HSE gives Ga3ScAl2N6 (P31m, no. 157) a theoretical Eg of 4.10 eV.
optB88-vdW gives WS2 (P63/mmc, no. 194) a mean atomic volume of 18.5 Å³ per atom. In the lab, it shows a volume of 17.68 Å³/atom (diffraction).
r²SCAN predicts that HfNbTa2Si2 (Amm2, no. 38) (at 6 GPa) has an electronic DOS in a window of about ±0.2 eV centered on the Fermi energy of 0.625 states/eV per atom.
rev-vdW-DF2 predicts that B2NP (P-6m2, no. 187) has an incompressibility of 93 GPa.
GGA-PBEsol gives ScIn3Ga2N6 (Cm, no. 8) (on the lattice of ScIn3Al2N6) (remark: doubtful) a hole conductivity effective mass (directional harmonic mean) of 1.221 m_e.
revPBE+D3(BJ) predicts that a sheet of In2GaAlSe6 (+6% biaxial strain in its plane) (remark: doubtful) has a hole conductivity effective mass (directional harmonic mean) of 0.640 m_e.
MACE-MPA-0 (machine-learned potential) gives In2O3 (P3121, no. 152) (+1% biaxial strain in the (11-20) plane) a mean atomic volume of 12.9 Å³ per atom. As measured, unstrained In2O3 (R-3c) has a volume of 12.61 Å³/atom (diffraction).
AM05+U predicts that β-Zn2V2O7 (C2/m, no. 12) (+3% biaxial strain in the (010) plane, other dimensions held) has an electron effective mass m* of 1.32 m_e.
MACE-MPA-0 (machine-learned potential) predicts that Sc2TaVO8 (I-4, no. 82) (-1% biaxial strain in the (001) plane) has a strain energy of 2.595 meV per atom and an average in-plane stress (σxx + σyy)/2 (tensile > 0) of -3.776 GPa.
r²SCAN predicts that MnGa (Pm-3m, no. 221) (remark: not the ground state) has an electronic DOS in a window of about ±0.4 eV centered on the Fermi energy of 0.628 states/eV per atom and a maximum atom-resolved spin moment of 3.501 μB.
GGA-PBE predicts that Ba2ZnS3 (Pnma, no. 62) has an electron effective mass m* of 0.57 m_e.
LDA gives NaLiNb2O4 (P-3m1, no. 164) a hole conductivity effective mass (directional harmonic mean) of 0.661 m_e.
r²SCAN predicts that Sc2YAlO6 (P-6m2) has a theoretical Eg of 4.02 eV.
PET-OMAD-S (machine-learned potential) predicts that TaWMo2 (P2/m) (+1% biaxial strain in the (001) plane) has a strain energy of 3.370 meV per atom and an average in-plane stress (σxx + σyy)/2 (tensile > 0) of 3.357 GPa.
GGA-PBEsol gives Hf2ZrC3 (P-3m1) (on the lattice of Hf2TiC3) an electronic DOS in a window of about ±0.2 eV centered on the Fermi energy of 0.138 states/eV per atom, an unscreened plasma energy averaged over polarisation directions of 3.454 eV, a ħω_p,ab of 3.426 eV, a bare c-axis plasma frequency ωp,c of 3.507 eV, a product of resistivity and electron mean free path, averaged over directions of 28.24 10⁻¹⁶ Ω m² and a ρ0λ within the basal plane of 29.11 10⁻¹⁶ Ω m².
MACE-MPA-0+D3(BJ) (machine-learned potential) gives RbInZr2O6 (I-42m, no. 121) a mean atomic volume of 13.8 Å³ per atom.
GGA-PBE gives Cd2TiGeO6 (R3) a mean atomic volume of 12.1 Å³ per atom.
SevenNet-0+D3(BJ) (machine-learned potential) predicts that rutile HfO2 has an energy relative to anatase of -6.03 meV per atom.
GGA-PBE gives Zr4GeAlC2 (P-6m2, no. 187) an electronic DOS in a window of about ±0.2 eV centered on the Fermi energy of 0.373 states/eV per atom.
PW91 gives K2PtC2 (P-3m1) a theoretical minimum direct band gap of 0.981 eV.
vdW-DF-cx predicts that Ba3SiSe (P3m1, no. 156) has a mean atomic volume of 37.8 Å³ per atom.
GGA-PBEsol gives GaInAl2N4 (P2/m, no. 10) (on the lattice of ScInAl2N4) a mean nearest-neighbour distance of 2.107 Å and an average Ga-site bond length (6 nearest neighbors) of 2.198 Å.
PBE+D3(BJ) predicts that In4Se3S (P3m1, no. 156) has an electron effective mass m* of 0.09 m_e.
LDA predicts that L21 FeCo2Ge has a mean Fermi speed of 2.699 10⁵ m/s and a maximum atom-resolved spin moment of 2.873 μB.